Calculated properties

formula & symmetry & case & method & remark & result & experiment \\
\hline
S$_{4}$Se$_{3}$Zn$_{7}$ & No. 160 & +1.6% biaxial strain in the (0001) plane, other dimensions held & DFT (PBEsol) & - & electron band mass 0.13 m₀ & - \\
Co$_{3}$Ge$_{4}$Ni$_{4}$ & No. 156 & -1% biaxial strain in the (11-20) plane & DFT (PBEsol) & - & ε$_{⊥}$ (normal to the (11$\bar{2}$0) plane) 0.955 % & - \\
Ba$_{4}$O$_{8}$SnTi & No. 12 & - & rigid-ion Morse (force field) & without LO-TO splitting & highest Γ-point phonon frequency 700 cm-1 & - \\
ordered Cd$_{0.5}$Zn$_{0.5}$WO$_{4}$ & No. 3 & +1.5% uniaxial strain along [010] & PET-OMat-S (machine-learned potential) & - & strain energy 0.849 meV per atom; applied uniaxial stress (σ > 0 for tension) 1.383 GPa & - \\
AsCd$_{2}$Cl & No. 156 & -1.2% biaxial strain in the (0001) plane & CHGNet 0.3.0 (machine-learned potential) & - & lowest optical phonon frequency at Γ (imaginary shown as negative) 14.69 cm-1 & - \\
CaLa$_{2}$O$_{6}$Ti & No. 148 & - & HSE06 hybrid DFT & - & calculated VBM–CBM gap 4.84 eV & - \\
BaHfO$_{6}$Y$_{2}$ & No. 155 & - & DFT (PBEsol) & - & electron band mass 0.48 m₀ & - \\
B$_{2}$NP & No. 156 & - & GFN1-xTB (tight binding) & - & calculated VBM–CBM gap 1.18 eV & - \\
CoMnPd$_{2}$ & No. 8 & - & DFT (PBE) & - & volumetric mass density 9.629 g/cm³; mean nearest-neighbour distance 2.613 Å; cell length a 9.065 Å; unit cell dimension b 2.774 Å; c-axis length 4.623 Å; ∠(a, c) of the conventional cell 104.3 ° & - \\
gallium(III) nitride & - & +0.5% biaxial strain in the (0001) plane & DFT (PBEsol) & without LO-TO splitting & highest Γ-point phonon frequency 673 cm-1 & unstrained GaN (P63mc): highest zone-centre phonon = 692 cm⁻¹ (300 K, inelastic x-ray scattering) \\
ordered Ta$_{0.75}$Nb$_{0.25}$NO & No. 8 & +2% biaxial strain in the (001) plane & r2SCAN meta-GGA & - & d$_{max}$ from Ta to its first coordination shell 2.437 Å; ε$_{⊥}$ (normal to the (001) plane) -1.085 % & - \\
Ru3RhCo2Al6 & Cmmm & - & PET-OMat-S (machine-learned potential) & - & formation energy -0.72 eV/atom & - \\
Cu3Au-type CdPt$_{3}$ & - & - & PET-OMAD-S (machine-learned potential) & - & formation energy -0.17 eV/atom & - \\
NbS$_{8}$TiV$_{2}$ & No. 35 & - & DFT (PBE) & - & DOS near E$_{F}$ (about ±0.4 eV) 0.646 states/eV per atom & - \\
ordered Sn$_{0.5}$Ge$_{0.5}$Se$_{0.25}$S$_{0.5}$Te$_{0.25}$ & No. 1 & - & r2SCAN meta-GGA & doubtful: it includes the strain energy of another functional's geometry & relative energy taking the Pm atomic ordering with 67% unlike-species pairs as zero 3.586 meV per atom & - \\
indium(III) nitride & - & - & DFT (PBEsol) & - & lowest optical phonon frequency at Γ (imaginary shown as negative) 83.56 cm-1 & - \\
AgF$_{6}$GaK$_{2}$ & No. 225 & - & PET-OMat-S+D3(BJ) (machine-learned potential) & - & V/N 15.9 Å^3/atom & - \\
Au$_{3}$PdSn$_{2}$ & No. 12 & - & DFT (PBE) & - & formation energy -0.14 eV/atom & - \\
HgMgTe$_{3}$Zn & No. 156 & -1.5% biaxial strain in the (0001) plane & MACE-MPA-0 (machine-learned potential) & - & strain energy 3.669 meV per atom; average in-plane stress (tensile positive) -1.184 GPa & - \\
I$_{2}$InTl & No. 123 & - & DFT-LDA & - & lowest optical phonon frequency at Γ (imaginary shown as negative) 28.31 cm-1 & - \\
Pb$_{3}$Si$_{7}$ & No. 119 & - & DFT-LDA & - & DOS near E$_{F}$ (about ±0.2 eV) 0.336 states/eV per atom & - \\
Se$_{4}$SnZr & - & 2D form, on the lattice of ZrSnS4 & HSE06 hybrid DFT & doubtful: this k-mesh is coarse for a metal & E$_{vac}$ − E$_{F}$ 5.83 eV & - \\
CoMg$_{2}$ & No. 180 & - & DFT (PBEsol) & - & volumetric mass density 3.581 g/cm³; mean nearest-neighbour distance 2.612 Å; cell length a 5.095 Å; c-axis length 13.31 Å; average distance from the Co site to its 10 nearest neighbors 2.628 Å & - \\
Cs2CuGaI6 & Fm-3m & - & PET-MAD-S 1.6 (machine-learned potential) & - & formation energy -1.07 eV/atom & - \\